Computed values

trigonal CoCu (P-3m1, no. 164), point defect Ag$_\text{Cu}$ (next to 3 Co and 9 Cu), x_Ag = 16.7% by DFT (PBE) -> a-axis length 2.569 angstrom, lattice parameter c 12.62 angstrom, ⟨d$_{NN}$⟩ (dopant site, 12-fold coordination) 2.689 angstrom, change in average atomic volume 4.816 %
joegoldsteinite (manganese thiochromite) by DFT (PBE) (remark: not the ground state) -> a-axis length 10.12 angstrom; vs measured: a = 10.129 Å (spinel)
hexagonal InGaO$_{3}$ (P6$_{3}$/mmc, no. 194), point defect N$_\text{O}$ (3-fold site), 1 out of 18 by DFT (PBE) -> a-axis length 3.368 angstrom, lattice parameter c 12.30 angstrom, ⟨d$_{NN}$⟩ (dopant site, 3-fold coordination) 1.957 angstrom, change in average atomic volume 0.598 %
rutile germania (P4$_{2}$/mnm, no. 136), point defect Bi$_\text{Ge}$, 1 out of 8 by DFT (PBEsol) -> a-axis length 4.532 angstrom, lattice parameter c 2.969 angstrom, ⟨d$_{NN}$⟩ (dopant site, 6-fold coordination) 2.133 angstrom, change in average atomic volume 7.817 %
monoclinic ordered Hf$_{0.5}$Zr$_{0.5}$SnS$_{4}$ (Pm, no. 6) by PBE+D3(BJ) -> a-axis length 8.553 angstrom, unit-cell edge length b 3.641 angstrom, lattice parameter c 8.645 angstrom, density ρ 4.730 g/cm³, average nearest-neighbour interatomic distance 2.543 angstrom, lattice parameter β (conventional cell) 95.12 °
CuAl7 (C2/m), In substituting for Al (site 1 of 4), 1 in 21 by DFT (PBEsol) -> a-axis length 12.11 angstrom, unit-cell edge length b 2.850 angstrom, lattice parameter c 9.330 angstrom, ⟨d$_{NN}$⟩ (dopant site, 12-fold coordination) 2.884 angstrom, change in average atomic volume 2.403 %
trigonal ordered In$_{0.75}$Ga$_{0.25}$Se$_{0.5}$S$_{0.5}$ (P3m1, no. 156) by PBE+D3(BJ) -> a-axis length 3.884 angstrom, lattice parameter c 16.41 angstrom, density ρ 4.931 g/cm³, average nearest-neighbour interatomic distance 2.552 angstrom, average bond length from S to its 3 closest atoms 2.535 angstrom
cubic rhenium trioxide, point defect N$_\text{O}$, 1 out of 24 by r2SCAN meta-GGA -> a-axis length 3.767 angstrom, ⟨d$_{NN}$⟩ (dopant site, 2-fold coordination) 1.838 angstrom, change in average atomic volume 0.117 %
tetragonal Li$_{2}$CaSiO$_{4}$ (lithium calcium silicate) (I-42m, no. 121) by DFT (PBEsol) -> a-axis length 5.024 angstrom, lattice parameter c 6.441 angstrom; vs measured: a = 5.047, c = 6.486 Å (tetragonal I-42m)
Ga3PAs2 (Imm2) by DFT (PBEsol) -> a-axis length 3.949 angstrom, unit-cell edge length b 11.85 angstrom, lattice parameter c 5.582 angstrom
monoclinic Lu$_{3}$In$_{2}$N$_{5}$ (C2/m, no. 12) by DFT-LDA -> a-axis length 10.75 angstrom, unit-cell edge length b 3.311 angstrom, lattice parameter c 8.050 angstrom
trigonal ordered PtS$_{1.5}$Te$_{0.5}$ (P3m1, no. 156), point defect As$_\text{S}$ (site 2 of 3), 1 out of 12 by PBE+D3(BJ) -> a-axis length 3.704 angstrom, lattice parameter c 9.459 angstrom, ⟨d$_{NN}$⟩ (dopant site, 3-fold coordination) 2.539 angstrom, change in average atomic volume 0.644 %
trigonal SnGe$_{2}$Se$_{3}$ (P3m1, no. 156) by DFT (PBEsol) -> a-axis length 4.005 angstrom, lattice parameter c 10.01 angstrom, density ρ 5.981 g/cm³, average nearest-neighbour interatomic distance 2.754 angstrom, shortest interatomic distance 2.706 angstrom
tetragonal tungsten disilicide (I4/mmm, no. 139), with -3.6% equibiaxial strain applied parallel to (001) by DFT (PBEsol) -> a-axis length 3.089 angstrom, lattice parameter c 7.954 angstrom; vs measured: unstrained WSi2 (alpha, tetragonal MoSi2-type, I4/mmm): a = 3.213, c = 7.83 Å (100 K, single crystal X-ray diffraction)
cubic Pb (lead) (Fm-3m, no. 225) by DFT (PBEsol) -> a-axis length 4.938 angstrom, density ρ 11.43 g/cm³, average nearest-neighbour interatomic distance 3.491 angstrom, average bond length from Pb to its 12 closest atoms 3.491 angstrom; vs measured: a = 4.949 Å (293 K), density 11340 kg/m³, or 11.34 g/cm³ (sheet)
MgO (magnesium oxide) by r2SCAN+rVV10 -> a-axis length 4.195 angstrom; vs measured: a = 4.21 Å (face-centered cubic, single crystal)
orthorhombic TiVSi$_{4}$ (Amm2, no. 38) by DFT (PBE) -> a-axis length 3.568 angstrom, unit-cell edge length b 3.485 angstrom, lattice parameter c 13.23 angstrom, density ρ 4.261 g/cm³, average nearest-neighbour interatomic distance 2.484 angstrom, shortest interatomic distance 2.397 angstrom
corundum vanadium(III) oxide (R-3c, no. 167) by DFT (PBEsol) -> a-axis length 4.773 angstrom, lattice parameter c 14.21 angstrom, density ρ 5.327 g/cm³, average nearest-neighbour interatomic distance 1.945 angstrom, shortest interatomic distance 1.945 angstrom; vs measured: a = 4.952, c = 14.005 Å (corundum, 298 K), density 4.82 g/cm³ (rhombohedral)
delta′-niobium nitride, point defect Ti$_\text{Nb}$, x_Ti = 25% by DFT (PBE) -> a-axis length 2.974 angstrom, lattice parameter c 5.463 angstrom, ⟨d$_{NN}$⟩ (dopant site, 6-fold coordination) 2.164 angstrom, change in average atomic volume -2.559 %
In2CO (P3m1), H substituting for O, 1 in 9 by DFT (PBE) -> a-axis length 3.725 angstrom, lattice parameter c 5.692 angstrom, ⟨d$_{NN}$⟩ (dopant site, 4-fold coordination) 2.399 angstrom, change in average atomic volume 0.400 %
monoclinic ordered Ge$_{0.75}$Si$_{0.25}$ (Cm, no. 8) by DFT (PBEsol) -> a-axis length 13.17 angstrom, unit-cell edge length b 3.978 angstrom, lattice parameter c 11.23 angstrom
cubic CaTe$_{2}$ (Pa-3, no. 205), point defect P$_\text{Te}$, 1 out of 16 by r2SCAN meta-GGA -> a-axis length 7.540 angstrom, mean distance between the dopant and the closest atom 2.442 angstrom, change in average atomic volume -1.644 %
triclinic Co$_{3}$NiSi$_{8}$ (P-1, no. 2) by DFT (PBEsol) -> a-axis length 3.765 angstrom, unit-cell edge length b 6.515 angstrom, lattice parameter c 6.516 angstrom
tetragonal ordered Mg$_{0.25}$Zn$_{0.75}$O (I-42m, no. 121), point defect Fe$_\text{Zn}$ (site 2 of 2), 1 out of 12 by DFT (PBE) -> a-axis length 4.634 angstrom, lattice parameter c 9.208 angstrom, ⟨d$_{NN}$⟩ (dopant site, 4-fold coordination) 1.987 angstrom, change in average atomic volume 0.237 %
orthorhombic CoCuO$_{4}$ (Cmmm, no. 65) by DFT (PBEsol) -> a-axis length 6.043 angstrom, unit-cell edge length b 6.195 angstrom, lattice parameter c 2.903 angstrom
rhombohedral ordered In$_{0.4}$Ga$_{0.2}$Al$_{0.4}$N (R3m, no. 160), point defect S$_\text{N}$ (next to 3 Ga and 1 In), 1 out of 15 by DFT (PBE) -> a-axis length 3.354 angstrom, lattice parameter c 41.80 angstrom, ⟨d$_{NN}$⟩ (dopant site, 4-fold coordination) 2.408 angstrom, change in average atomic volume 4.825 %
monoclinic ordered Sb$_{2}$Se$_{1.5}$Te$_{1.5}$ (Pm, no. 6) by PBE+D3(BJ) -> a-axis length 11.66 angstrom, unit-cell edge length b 4.113 angstrom, lattice parameter c 12.30 angstrom, density ρ 6.233 g/cm³, average nearest-neighbour interatomic distance 2.771 angstrom, lattice parameter β (conventional cell) 90.08 °
rhombohedral Bi$_{2}$TeI (R-3m, no. 166), -1.6% biaxial strain in the (0001) plane, indexed on the ordered cell by rev-vdW-DF2 -> a-axis length 4.349 angstrom, lattice parameter c 54.89 angstrom; vs measured: unstrained Bi2TeI (R-3m): a = 4.38 Å (XRD)
cubic Rb$_{2}$KAsF$_{6}$ (Fm-3m, no. 225) by r2SCAN meta-GGA -> a-axis length 9.075 angstrom, density ρ 3.546 g/cm³, average nearest-neighbour interatomic distance 2.325 angstrom, mean F NN distance 2.047 angstrom
hexagonal NbWMo$_{2}$S$_{8}$ (P-6m2, no. 187), point defect Sc$_\text{Mo}$, 1 out of 8 by PBE+D3(BJ) -> a-axis length 3.214 angstrom, lattice parameter c 23.94 angstrom, ⟨d$_{NN}$⟩ (dopant site, 6-fold coordination) 2.481 angstrom, change in average atomic volume 1.058 %
orthorhombic LiHS (lithium hydrosulfide) (Pmc2$_{1}$, no. 26) by r2SCAN meta-GGA -> a-axis length 6.089 angstrom, unit-cell edge length b 3.921 angstrom, lattice parameter c 7.835 angstrom; vs measured: a = 6.149, b = 3.938, c = 7.834 Å (diffraction, on the paper's own axes)
monoclinic LaCu$_{2}$InO$_{4}$ (C2/m, no. 12), point defect N$_\text{O}$ (2-fold site), +2% biaxial strain in the (001) plane (indexed on the ordered cell), 25% N doping by DFT (PBE) -> a-axis length 11.92 angstrom, unit-cell edge length b 3.716 angstrom, lattice parameter c 6.146 angstrom, mean distance between the dopant and the closest atom 1.774 angstrom, change in average atomic volume 0.222 %